Calculated properties

compound	space group	system	measured	method	remark	electron work function [eV]
PdNi	R-3m	(11-20) surface plane, 4.0 Å thin film	-	GGA-PBE	-	4.66
CoCu3Sn4	P-3m1	(10-10) surface, 7.0 Å film	-	GGA-PBEsol	-	4.21
AuCuSn2	Imm2	(010) surface plane, 5.2 Å thin film	-	GGA-PBE	-	4.42
ZrCoH3	Cmcm	(100) surface plane, 5.3 Å thin film	-	GGA-PBE	-	3.60
Sb3GaSe4Te2	-	Cl-on-Se substitution (site 3 of 4) in a sheet, 1 out of 8	-	TPSS	doubtful	4.39
Sb4As3Br3	C2/m	sheet, 1 layer	-	DFT-LDA	-	4.95
ordered Mg0.5Cd0.5	-	thin film exposing the (110) face, thickness ≈ 8 Å, Pb substituted for the outermost Cd	-	GGA-PBE	-	3.86
MoReS4	Pmma	sheet, 2 layers	-	PBE+D3(BJ)	-	4.43
ordered In0.5Ga0.5P	R-3m	(11-20) surface plane, 5.6 Å thin film	-	r²SCAN	-	4.84
In	P63/mmc	(10-10) surface, 8.6 Å film	In (I4/mmm): work function = 4.09 eV (polycrystal, photoelectric effect)	r²SCAN	-	3.92
WC-type MoN	P-6m2	(11-20) surface, 8.5 Å film	MoN (phase not stated): work function = 5.33 eV (capacitor top electrode material)	r²SCAN	-	4.34
NiAl	-	thin film exposing the (110) face, thickness ≈ 8 Å, Pt substituted for the outermost Al	-	PW91	-	5.14
ordered Hf0.5Ti0.5Si2	Amm2	(010) surface plane, 3.6 Å thin film	-	BLYP	-	3.82
TiVS2	Pmc21	(010) surface plane, 17.4 Å thin film	-	DFT-LDA	-	3.18
CoNiGeSi	Pmc21	(010) surface, 17.4 Å film	-	GGA-PBE	-	4.25
NbW2SiGe5	Cm	(010) surface plane, 7.0 Å thin film	-	GGA-PBEsol	-	4.36
AgCu	C2/m	(001) surface, 17.2 Å film	-	vdW-DF-C09	-	4.40
4H-NbSe2	P-6m2	sheet, 3 layers	NbSe2 (P63/mmc): work function = 5.9 eV	DFT-LDA	-	5.84
HfC	-	thin film exposing the (001) face, slab thickness of about 12 Å	-	r²SCAN	-	4.11
L12 TaIr3	Pm-3m	(111) surface, 6.8 Å film	-	r²SCAN	-	5.25
InBi	-	(100) film, about 12 Å thick, with As for the outermost Bi	-	DFT-LDA	-	4.44
WCu	P4/mmm	(110) surface, 7.5 Å film	-	GGA-PBE	-	4.39
NbTiN2	P3m1	(11-20) surface plane, 6.4 Å thin film	-	r²SCAN	-	3.42
PtGe2	Pnnm	(010) surface plane, 15.5 Å thin film	-	GGA-PBEsol	-	4.63